DFT results

fluorite-type SrCl₂ (Fm3̄m) was studied in r2SCAN-L, where its average volume per atom equals 28 Å^3/atom. Experiment gives it a volume of 28.30 Å³/atom (diffraction).

Within PBE+D3, CsCl-type CsI (Pm-3m) is found to have an average volume per atom of 47 Å^3/atom. Experimentally, it has a volume of 47.62 Å³/atom (diffraction).

211 MAX phase Ta₂AlC was studied in RPBE, where its average volume per atom equals 15 Å^3/atom.

CsCl-type RuGa was studied in MACE-MPA-0 (a learned potential that was trained on PBE), at its own relaxed structure and not DFT's, where its average volume per atom equals 14 Å^3/atom. Experiment gives RuGa (Pm-3m) a volume of 13.64 Å³/atom (diffraction).

rock-salt RbF (Fm-3m) was studied in r2SCANh, where its average volume per atom equals 22 Å^3/atom. Experiment gives it a volume of 22.43 Å³/atom (diffraction).

zinc-blende BeSe (F4̄3m) was studied in RPBE, where its average volume per atom equals 18 Å^3/atom.

Within r2SCAN+D4, 2H-SnS₂ is found to have an average volume per atom of 23 Å^3/atom.

Within RPBE, B2 LuPd is found to have an average volume per atom of 21 Å^3/atom. In the lab, it shows a volume of 20.04 Å³/atom (diffraction).

thio-LISICON Li₄GeS₄ was studied in r2SCAN, where its average volume per atom equals 19 Å^3/atom. In experiments on Li4GeS4 (Pnma), the volume is 18.59 Å³/atom (diffraction).

Within HSE06+D3, Cu3Au-type PdAu₃ is found to have an average volume per atom of 16 Å^3/atom.

Within r2SCAN0, NaSi₃BO₈ (P1̄) is found to have an average volume per atom of 11 Å^3/atom. As measured, it has a volume of 11.33 Å³/atom (diffraction).

γ'-MoC (P63/mmc) was studied in AM05, where its average volume per atom equals 10 Å^3/atom.

Within LAK, beta-FeB (Pnma) is found to have an average volume per atom of 9 Å^3/atom. When it is measured, the volume is 8.23 Å³/atom (300 K, diffraction).

Within r2SCAN0, A15 Mo₃Ga (Pm3̄n) is found to have an average volume per atom of 15 Å^3/atom. As measured, it has a volume of 15.06 Å³/atom (65 K, diffraction).

Ba3Sr2Ti5O15 (C2/m) was studied in optB88-vdW, where its average volume per atom equals 13 Å^3/atom.

Within BEEF-vdW, B2 CsCl is found to have an average volume per atom of 39 Å^3/atom. When it is measured, the volume is 34.84 Å³/atom (diffraction).